{"compound": "V2Fe2Co3", "space_group": "R3m", "method": "GGA-PBEsol", "density [g/cm³]": 8.230, "average nearest-neighbor distance [angstrom]": 2.462, "length of lattice vector a [angstrom]": 2.498, "c lattice constant [angstrom]": 43.72, "V-site bond length averaged over the 12 nearest neighbours [angstrom]": 2.580}
{"compound": "BiI", "space_group": "Pm-3m", "method": "DFT-LDA", "volume per atom [Å3/atom]": 30.5, "observed": "BiI (C2/m): volume = 39.78 Å³/atom (diffraction)"}
{"compound": "C10H14FeN4O12", "space_group": "P-1", "system": "at 2 gigapascals", "method": "mBJ", "net magnetic moment μ [μ_B/atom]": 0.10}
{"compound": "CaLaMn4Ge4", "space_group": "P4/mmm", "method": "GGA-PBEsol", "E_f [eV/atom]": -0.41}
{"compound": "CsGaCdCl6", "space_group": "P312", "method": "PET-OMAD-S (machine-learned potential)", "Hill-averaged shear modulus GH [GPa]": 6.54, "Hill-averaged Young's modulus [GPa]": 17.47, "C11 [GPa]": 33.51, "C12 [GPa]": 17.96, "C13 [GPa]": 11.47, "C33 [GPa]": 19.89}
{"compound": "HfFe5", "space_group": "F-43m", "method": "PET-OMat-S (machine-learned potential)", "volume per atom [Å3/atom]": 12.9}
{"compound": "Cd4HgZnTe6", "space_group": "P3m1", "system": "[0001] axis strained uniaxially by +2%", "method": "B3LYP", "calculated lowest direct bandgap [eV]": 1.302}
{"compound": "HfZrPtSe6", "space_group": "Cm", "method": "rVV10", "remark": "without LO-TO splitting", "highest phonon wavenumber at q = 0 (without LO–TO splitting) [cm^-1]": 252}
{"compound": "UNi2B2C", "space_group": "I4/mmm", "system": "+2.25% uniaxial strain along [110], other dimensions held", "method": "PBEsol+SOC", "net magnetic moment μ [μ_B/atom]": 0.00}
{"compound": "Sn2BiSbTe5", "space_group": "Cmc21", "method": "r²SCAN", "volume per atom [Å3/atom]": 37.4}
{"compound": "MnGa2SbO8", "space_group": "Cmmm", "system": "at 20 gigapascals", "method": "GGA-PBEsol", "net magnetic moment μ [μ_B/atom]": 0.17}
{"compound": "Ruddlesden-Popper Sr2SnO4", "space_group": "I4/mmm", "system": "at 6 GPa", "method": "LAK", "harmonic mean of the directional hole effective masses [m0]": 1.375}
{"compound": "Cd3SnHgSe5", "space_group": "R3m", "method": "GGA-PBEsol", "volume per atom [Å3/atom]": 23.2}
{"compound": "CaTiPb2O6", "space_group": "F-43m", "system": "lattice parameters set to SrTiPb2O6 values", "method": "HSE", "calculated lowest direct bandgap [eV]": 3.407}
{"compound": "ScNiAl2", "space_group": "Cmcm", "system": "[100] axis strained uniaxially by +2.4%", "method": "N12", "optical reflectivity at a wavelength of 589 nm [%]": 55.09, "refractive index at a wavelength of 589 nm": 2.876, "extinction coefficient at 589 nm": 3.255, "refractive index at a wavelength of 193 nm": 1.062, "extinction coefficient at 193 nm": 2.420}
{"compound": "A-lanthanum oxide", "system": "[11-20] axis strained uniaxially by +2%", "method": "BLYP", "remark": "doubtful", "harmonic mean of the directional hole effective masses [m0]": 1.558}
{"compound": "Si2CO6", "space_group": "C2", "system": "+1% biaxial strain in the (001) plane", "method": "GGA-PBEsol", "length of lattice vector a [angstrom]": 7.645, "unit-cell parameter b [angstrom]": 4.891, "c lattice constant [angstrom]": 5.064, "density [g/cm³]": 2.881, "average nearest-neighbor distance [angstrom]": 1.489, "shortest center-to-vertex distance in the C coordination polyhedron [angstrom]": 1.390}
{"compound": "Ta2TiVO8", "space_group": "Cmmm", "method": "HSE", "E_f [eV/atom]": -2.94}
{"compound": "La2OSeF2", "space_group": "R-3m", "system": "at 16 GPa", "method": "r²SCAN", "electron effective mass m* [m0]": 1.31}
{"compound": "MgMnRh2", "space_group": "Fm-3m", "method": "HSE12", "remark": "not the ground state", "calculated energy gap [eV]": 0.00}
{"compound": "VMo2TaSe8", "space_group": "P3m1", "system": "[11-20] axis strained uniaxially by -0.75%", "method": "r²SCAN+rVV10", "volume per atom [Å3/atom]": 21.1}
{"compound": "Ti2GeN", "space_group": "R-3m", "method": "RPA@r²SCAN", "E_f [eV/atom]": -1.11}
{"compound": "KPtF3", "space_group": "Pm-3m", "method": "GGA-PBEsol", "remark": "without LO-TO splitting", "highest phonon wavenumber at q = 0 (without LO–TO splitting) [cm^-1]": 456}
{"compound": "CaScMn2Ge2", "space_group": "P-3m1", "system": "up-up-down spin configuration", "method": "BEEF-vdW", "net magnetic moment μ [μ_B/atom]": 0.38}